DFT results

Experiment gives Sc (P63/mmc) a volume of 25.00 Å³/atom (diffraction). Within GGA-PBE, Sc in No. 166 is found to have a volume of 24.7 Å³/atom.
Within PET-OMAD-S (machine-learned potential), 2H-GeC is found to have a volume of 11.9 Å³/atom.
CdZnTe2 in No. 156 (+1.5% biaxial strain in the (0001) plane) was studied in CHGNet 0.3.0 (machine-learned potential), where its volume equals 33.1 Å³/atom.
Within LDA, half-Heusler LaPtBi in No. 216 is found to have a volume of 26.3 Å³/atom.
In experiments on ZrS (P4/nmm), the volume is 19.88 Å³/atom (diffraction). ZrS in No. 129 was studied in GFN1-xTB (tight binding), where its volume equals 20.1 Å³/atom.
Within SevenNet-0 (machine-learned potential), CdZnS2 in P3m1 (P3m1 order with 12% unlike pairs) is found to have a volume of 23.1 Å³/atom.
Within PET-OMat-S (machine-learned potential), LaIr3GeSi in No. 194 is found to have a volume of 17.5 Å³/atom.
Within GGA-PBEsol, InAlP2 in No. 115 (+0.8% uniaxial strain along [001]) is found to have a volume of 22.8 Å³/atom.